* C (space group Fd-3m), -2.4% uniaxial strain along [111]: GGA-PBEsol calculated band gap 3.97 eV [observed: C (diamond, Fd-3m): band gap 5.47 eV (undoped)]
* ordered Cd₀.₅Hg₀.₂₅Zn₀.₂₅S (space group R3m), +2% [11̄00] uniaxial strain: DSH+SOC calculated band gap 1.89 eV
* Ag3PS4 (space group Pmn21): vdW-DF3-opt1 calculated band gap 0.93 eV [observed: optical gap 2.43 eV (at room temperature, by diffuse reflectance)]
* Ca3N2 (space group R-3c): LDA calculated band gap 0.81 eV [observed: Ca3N2 (α, anti-bixbyite, Ia-3): band gap 1.55 eV]
* TiSnSe2Te2 (space group C2/m): HSE calculated band gap 0.00 eV
* Hf₃SeS₅ (space group R3): DSH+SOC calculated band gap 1.93 eV [observed: Hf3SeS5 (alloy, P-3m1): band gap 1.73 eV (300 K, optical absorption edge)]
* Cs₂CaCd₂Se₄ (space group C2/m), -3% (010) biaxial strain, out-of-plane dimension fixed: DD-r2SCANH calculated band gap 3.18 eV
* PbZn₄SeTe₄ (space group I4/mmm): HSE calculated band gap 0.00 eV
* B2 MnPd, (110) in-plane biaxial strain of -1%: HISS (remark: not the ground state) calculated band gap 0.00 eV [observed: unstrained MnPd (P4/mmm): band gap 0 eV (metallic, no gap)]
* chalcopyrite CuAlSe₂: rev-vdW-DF2 calculated band gap 0.97 eV [observed: band gap 2.7 eV (chalcopyrite, direct)]
* Na₂La₄Ta₂S₁₁O (space group P1): r2SCAN+D3(BJ) calculated band gap 1.72 eV
* Ba2LaTaO6 (space group R-3): HSEsol+SOC calculated band gap 5.07 eV
* rock-salt PbSe (space group Fm-3m), -1% biaxial strain in the (110) plane: r2SCAN+rVV10 calculated band gap 0.43 eV [observed: unstrained PbSe (NaCl type, Fm-3m): band gap 0.26 eV (at L)]
* SrMgPtGe₂ (space group I4̄m2), (001) in-plane biaxial strain of +1.5%: HSE12 calculated band gap 0.00 eV
* ScAgSeTe (space group R3̄m): HSE calculated band gap 1.77 eV
* MgCeCo₂P₂ (space group P3̄m1): HSE calculated band gap 0.00 eV
* ordered Rb₀.₅Na₀.₅Br (space group P4/nmm): HSE calculated band gap 4.70 eV
* K₃H₃Br₂ClI₃ (space group P1): HSE calculated band gap 4.90 eV
* BeCu₂Cl₄ (space group I4̄2m), external pressure of 4 GPa: HSE03 calculated band gap 3.90 eV
* ZnFeP₂O₇ (space group P1): PBEsol+DMFT calculated band gap 3.44 eV
* MgLaSn (space group P4/nmm): HISS+SOC calculated band gap 0.00 eV
* Cs₂PoBr₂Cl₄ (space group I4/mmm): HISS calculated band gap 3.93 eV
* Cd4Zn3S6Se (space group R3m), at 3 GPa: r2SCAN0 calculated band gap 2.80 eV
* Rh₂PtInB (space group P4/mmm): HSE calculated band gap 0.00 eV